First-principles data

Q: What does GFN1-xTB (tight binding) give for zinc-blende SiGe (space group F-43m) (+1% biaxial strain in the (111) plane)?
A: The average volume per atom is 23.5 Å^3/atom.

Task: estimate the r2SCAN meta-GGA result for VHf2NbC4 (space group Cmmm, No. 65).
Answer: average volume per atom 11.3 Å^3/atom

Task: estimate the MACE-MPA-0 (machine-learned potential) result for Mg2Cd3S4Te (space group R3m).
Answer: average volume per atom 27.3 Å^3/atom

Task: estimate the vdW-DF result for MgV3N (space group Pm-3m, No. 221).
Answer: average volume per atom 13.3 Å^3/atom

Q: What does r²SCAN+D3(BJ) give for TaPdTe3S (space group P3m1)?
A: The average volume per atom is 24.5 Å^3/atom.

Q: What does HSE06 hybrid DFT give for AgCuSb (space group F-43m, No. 216)?
A: The average volume per atom is 19.7 Å^3/atom.

Q: What does HSE06 hybrid DFT give for Zn3CdSTe3 (space group Cm, No. 8)?
A: The average volume per atom is 27.9 Å^3/atom.

Q: What does DFT (PBEsol) give for CrCo4 (space group I4/m, No. 87) (remark: doubtful)?
A: The average volume per atom is 10.3 Å^3/atom.

Q: What does WC give for hexagonal diamond Si?
A: The average volume per atom is 20.1 Å^3/atom.
Experiment gives Si (Fd-3m) a volume of 20.02 Å³/atom (298 K, diffraction).

Task: estimate the rVV10 result for MgHfN2 (space group R-3m) (-0.5% uniaxial strain along [0001]).
Answer: average volume per atom 11.4 Å^3/atom

Q: What does HSEsol give for Y4SnN2S (space group P-6m2, No. 187)?
A: The average volume per atom is 18.7 Å^3/atom.

Task: estimate the HISS result for GeSn9 (space group R3m, No. 160) (-1.5% biaxial strain in the (0001) plane).
Answer: average volume per atom 32.5 Å^3/atom